{"formula": "HfZr2VN4", "sg": "Cmmm", "xc": "MACE-MPA-0 (machine-learned potential)", "incompressibility [GPa]": 224}
{"formula": "TiSnTaS6", "sg": "R3", "case": "2D slab, 2-layer", "xc": "r2SCAN meta-GGA", "average DOS within approximately ±0.2 eV of the Fermi level [states/eV per atom]": 0.196}
{"formula": "InGa2PSb2", "sg": "Imm2", "case": "(010) surface, 8.6 Å film", "xc": "DFT (PBEsol)", "mean NN distance [Å]": 2.555, "film thickness (nucleus to nucleus) [Å]": 7.193, "shortest nearest-neighbor distance [Å]": 2.438}
{"formula": "TlYS2", "sg": "R-3m", "xc": "SevenNet-0 (machine-learned potential)", "cell volume per atom [Å³/atom]": 26.7}
{"formula": "PtO2", "sg": "P63mc", "case": "2D slab, 1 ML", "xc": "PBE+D3(BJ)", "electron affinity χ [eV]": 5.30}
{"formula": "LaRu2Si2", "sg": "I4/mmm", "case": "neutral Si vacancy defect (VSi), 25 atoms per supercell", "xc": "DFT (PBEsol)", "average outward movement of the atoms coordinating the defect site [Å]": -0.055, "maximum host-atom displacement Δr_max [Å]": 0.092}
{"formula": "Ge-II", "experimental value": "Ge (cubic, Fd-3m): density 5.323 g/cm³ (298 K)", "xc": "DFT (PBEsol)", "lattice parameter a [Å]": 5.116, "lattice parameter c [Å]": 2.809, "calculated density [g/cm3]": 6.562, "mean NN distance [Å]": 2.653, "mean nearest-neighbour (NN) distance of germanium for a coordination number of 6 [Å]": 2.705}
{"formula": "Tl2ZnI4", "sg": "P21", "experimental value": "volume 38.66 Å³/atom (diffraction)", "xc": "DFT (PBE)", "cell volume per atom [Å³/atom]": 43.2}
{"formula": "orthorhombic SrCuO2", "case": "neutral interstitial Li (Li_i), 32 atoms per supercell", "xc": "DFT (PBEsol)", "average DOS within approximately ±0.4 eV of the Fermi level [states/eV per atom]": 0.199}
{"formula": "Heusler NbRu2Al(110) slab", "case": "8.7 Å thin film", "xc": "DFT (PBEsol)", "work function φ [eV]": 4.58}
{"formula": "YAu4Ag", "sg": "F-43m", "case": "neutral antisite Ag on the Y sublattice (AgY), 24-atom host supercell, chemical potentials taken from the elemental phases", "xc": "PET-OMAD-S (machine-learned potential)", "ΔEf [eV]": 2.94}
{"formula": "ordered CuBr0.75Cl0.25", "sg": "P-43m", "xc": "PBE+SOC", "incompressibility [GPa]": 44}
{"formula": "MoRu", "sg": "P-6m2", "case": "neutral antisite Ru on the Mo sublattice (RuMo), 36-atom supercell at +1.6% equibiaxial strain parallel to (0001), Mo-rich growth conditions", "xc": "DFT (PBEsol)", "ΔEf [eV]": -0.58}
{"formula": "In2Ga4P3Sb3", "sg": "Pmm2", "case": "neutral antisite Sb on the In sublattice (SbIn), 24-atom host supercell, chemical potentials taken from the elemental phases", "xc": "PET-MAD-S 1.6 (machine-learned potential)", "ΔEf [eV]": 1.72}
{"formula": "WReS4", "sg": "Cm", "case": "2D slab, 1 ML", "xc": "MACE-MPA-0 (machine-learned potential)", "remark": "doubtful: it includes the strain energy of another functional's geometry", "formation energy from the elements [eV atom⁻¹]": -0.60}
{"formula": "Ba3C", "sg": "P-31m", "xc": "DFT (PBE)", "average DOS within approximately ±0.4 eV of the Fermi level [states/eV per atom]": 0.929}
{"formula": "In2Al2N3P", "sg": "Pmm2", "case": "substitutional Ge on the N site (GeN) (site 1 of 3), Ge doping level: 16.7%", "xc": "r²SCAN+D3(BJ)", "average DOS within approximately ±0.4 eV of the Fermi level [states/eV per atom]": 0.255}
{"formula": "ordered In0.5Ga0.5AlO3", "sg": "R3", "xc": "DFT (PBE)", "lattice parameter a [Å]": 5.069, "lattice parameter c [Å]": 13.49, "calculated density [g/cm3]": 5.549, "mean NN distance [Å]": 1.926, "mean nearest-neighbour (NN) distance of aluminum for a coordination number of 6 [Å]": 1.955}
{"formula": "orthorhombic MgSiN2", "sg": "Pna21", "case": "(010) surface, 13.0 Å film", "xc": "PET-MAD-S 1.6+D3(BJ) (machine-learned potential)", "surface energy γ [J/m^2]": 2.38}
{"formula": "Be2Zn3SeSTe3", "sg": "Pm", "xc": "PET-MAD-S 1.6 (machine-learned potential)", "polycrystalline transverse sound velocity [km/s]": 2.400, "Debye temperature from elastic constants [K]": 279.1}
{"formula": "alpha-quartz SiO2", "sg": "P3121", "case": "(0001) surface, 9.2 Å film", "experimental value": "SiO2 (amorphous): ionisation energy 9.4 eV", "xc": "DFT (PBEsol)", "IP [eV]": 8.39}
{"formula": "NbSeTe", "sg": "P-3m1", "case": "sheet, 1 layer", "xc": "r2SCAN meta-GGA", "remark": "doubtful", "work function φ [eV]": 5.40}
{"formula": "Al2PAs", "sg": "R3m", "case": "(11-20) surface, 9.9 Å film", "xc": "revTPSS", "IP [eV]": 5.55}
{"formula": "GaInAsSb", "sg": "Pmm2", "xc": "r²SCAN+D3(BJ)", "calculated E_LUMO − E_HOMO [eV]": 0.085}